Simulation summary

Compound & Symmetry & Method & Mean atomic volume [Å^3/atom] & lab value \\
\hline
La2Zn6Ge3 & No. 189 & PBEsol & 18.6 & volume 19.41 Å³/atom (diffraction) \\
Cs2KGaCl6 & No. 216 & PBEsol & 33.5 & - \\
Sr2Pd4BiAsP2 & Amm2 & PBEsol & 19.8 & - \\
In3Ag & No. 139 & PBE & 24.5 & - \\